RbScTiO4 (space group I4mm) was studied in MACE-MPA-0 (machine-learned potential), where its lowest optical phonon at the zone centre (negative if imaginary) equals -247.4 cm⁻¹. As measured, SnO2 (P42/mnm) has a band gap of 3.54 eV. SnO2 (space group P6222) was studied in WC, where its theoretical band gap equals 1.8 eV. Measurements on LiI (Fm-3m) find a static permittivity of 16.85. cubic LiI was studied in GGA-PBEsol, where its static permittivity equals 14. Within r²SCAN, PdPtTi2Si2 (space group Pmn2_1) is found to have an energy of formation of -1.0 eV/atom. Ni2CuSn (space group Amm2) was studied in PET-OMat-S (machine-learned potential) (remark: without LO-TO splitting), where its top optical phonon equals 243 cm-1. Within PET-OMAD-S (machine-learned potential), MgPbSSe (space group R3m) is found to have an elastic constant C11 of 49.18 GPa, an elastic constant C12 of 31.19 GPa, an elastic constant C13 of 23.48 GPa, an elastic constant C33 of 59.67 GPa and an elastic constant C44 of -19.20 GPa. Within r²SCAN, AlScO3 (space group Cm) is found to have a static permittivity of 18. Within vdW-DF, AlBN2 (space group Pmm2) is found to have a volume of 12 Å³/atom. Within DFT-LDA, SnSi3Ge4 (space group P-43m) (under biaxial strain of +2% in the (001) plane) is found to have a lowest optical phonon at the zone centre (negative if imaginary) of 71.69 cm⁻¹. Ru3VZr2Si3 (space group Amm2) was studied in GGA-PBE, where its density of states within about 0.2 eV of the Fermi level equals 0.626 states/eV per atom, its spin polarisation near the Fermi level equals 21.18 % and its largest spin moment on one atom equals 1.012 μB. Al3Ga2InSb6 (space group Pm) was studied in r²SCAN, where its mean electron mass equals 0.08 m_e. Experiment gives Cu3Au (Pm-3m) a volume of 13.08 Å³/atom (diffraction). Within DFT-LDA, L12 Cu3Au is found to have a volume of 12 Å³/atom. Within GFN1-xTB (tight binding), Ti2CN (space group R-3m) (under biaxial strain of +1.5% in the (0001) plane) is found to have a volume of 10 Å³/atom. GaInN2 (space group P-4m2) was studied in DFT-LDA, where its elastic Debye temperature equals 476.9 K. Within GW (G₀W₀@PBE), Al4TeSe2S (space group P3m1) (+2.25% shear strain between [1-100] and [11-20]) is found to have a theoretical band gap of 1.2 eV. Within GGA-PBEsol, AuPAsI (space group Pmm2) is found to have a theoretical band gap of 0.0 eV.